Calculated properties

KScSe2 (space group P4/mbm)
functional: LAK
volume: 29 Å³/atom

CdZn7Ba2 (space group P-4m2, no. 115)
functional: SevenNet-0 (machine-learned potential)
volume: 24 Å³/atom

Rh2Co3 (space group Fmmm), at 2.5 GPa
functional: PBEsol
net magnetic moment: 1.2 μB/atom

InWCa2O6 (space group Fm-3m, no. 225), under 6 GPa pressure
functional: LAK
remark: doubtful: the average over energy may be far from the value at the Fermi level itself, and can even change the other way
density of states within about 0.2 eV of the Fermi level: 0.721 states/eV per atom

NiAs-type NbS (space group P63/mmc), +1.5% uniaxial strain along [1-100]
functional: HSE12
density of states within about 0.2 eV of the Fermi level: 0.475 states/eV per atom
mean Fermi velocity: 7.458 10⁵ m/s
energy relative to the unstrained cell: 2.070 meV/atom
uniaxial stress, positive in tension: 2.997 GPa

Ag2ReCl6 (space group Fm-3m)
functional: PBEsol
volume: 22 Å³/atom
experiment: Ag2ReCl6 (R-3): volume = 23.19 Å³/atom (293 K, diffraction)

Ir3La4Ge (space group Pmm2, no. 25)
functional: LDA
density of states within about 0.2 eV of the Fermi level: 0.622 states/eV per atom

C16H10ZnN4S4 (space group C2, no. 5), +1% equibiaxial strain in (010)
functional: r2SCAN+D3(BJ)
volume: 12 Å³/atom

LuF3 (space group P63/mmc, no. 194)
functional: r2SCAN
volume: 11 Å³/atom

Au2GeO3 (space group Cc, no. 9)
functional: r2SCAN+D3(BJ)
calculated band gap: 0.7 eV

Zn2MoO4 (space group C2/c), +1.2% uniaxial strain along [010]
functional: WC
remark: doubtful
mean electron effective mass: 0.48 m_e

C6H6BIO2 (space group P-1, no. 2), under 0.5 GPa pressure
functional: r2SCAN
mean electron effective mass: 1.84 m_e